SnFe3Ge2 in P6/mmm, -1.5% uniaxial strain along [11-20] / DFT (PBEsol) / magnetic moment per atom 0.56 μB/atom
Cs2MoOBr5 in I4mm, +3% (001) biaxial strain / mTASK / magnetic moment per atom 0.11 μB/atom
Sr2RuInO6 in Fm-3m, on the lattice of Sr2RuAlO6 / WC / magnetic moment per atom 0.29 μB/atom
L12 MnPt3, +1.6% biaxial strain in (110), no Poisson relaxation / HLE17 / magnetic moment per atom 1.25 μB/atom; vs experiment: unstrained MnPt3 (Pm-3m): saturation moment per atom = 1.01 μB
CsCl-type CoSi in Pm-3m, +2.25% shear strain between [001] and [110] / r2SCAN+rVV10 / magnetic moment per atom 0.46 μB/atom
MoVTe4 in P-6m2 / DFT (PBEsol) / magnetic moment per atom 0.16 μB/atom
Mg2Co3Ga in R-3m, -2% biaxial strain in the (0001) plane / DFT (PBEsol) / magnetic moment per atom 0.61 μB/atom
V4S3O3 in C2 / PBEsol+SOC / magnetic moment per atom 0.80 μB/atom
MnFeB2 in Amm2, +4.5% biaxial strain in (001), no Poisson relaxation / r2SCAN meta-GGA / magnetic moment per atom 1.18 μB/atom; vs experiment: unstrained MnFeB2 (alloy, Pnma): saturation moment per atom = 0.6816 μB (magnetometry)
Nb2Mn3Sn in R-3m, on the lattice of Nb2Mn3Ge / BLYP / magnetic moment per atom 0.52 μB/atom
SmAg2In in I4/mmm / DFT (PBEsol) / magnetic moment per atom 0.00 μB/atom
K2RuClBr5 in I4mm / HSE06 hybrid DFT / magnetic moment per atom 0.22 μB/atom
FeCo2PdN in P4/mmm, +3.38% shear, axes [110] and [001] / optB86b-vdW / magnetic moment per atom 1.19 μB/atom
Sr2CrSbO6 in C2/m / PBEsol+SOC / magnetic moment per atom 0.30 μB/atom
ScTiCo4 in F-43m, cell parameters taken from ScHfCo4 / SCAN+rVV10 (remark: doubtful) / magnetic moment per atom 0.61 μB/atom
TaNi2 in P6/mmm, cell parameters taken from MoNi2 / AM05 / magnetic moment per atom 0.00 μB/atom
Fe7Al2 in P-3m1, +3.6% biaxial strain in (0001), no Poisson relaxation / r2SCAN+rVV10 / magnetic moment per atom 1.99 μB/atom
Mn3Pt2 in P4/mmm, cell parameters taken from Mn3Ni2 / DFT-LDA / magnetic moment per atom 0.93 μB/atom
SrMn2Bi2 in P-3m1, on the lattice of CaMn2Bi2 / HSE06 hybrid DFT / magnetic moment per atom 2.00 μB/atom
NiGa2Se4 in P-42m / AM05 / magnetic moment per atom 0.22 μB/atom
La6IrO12 in R-3, +1.6% uniaxial deformation along [0001] / r2SCANh / magnetic moment per atom 0.16 μB/atom
VSn3Se8 in P2/m / r2SCAN meta-GGA / magnetic moment per atom 0.09 μB/atom
MnRuNiGa in I-4m2 / optB88-vdW / magnetic moment per atom 1.00 μB/atom
FePt2Ni2 in C2/m / OFR2 / magnetic moment per atom 0.91 μB/atom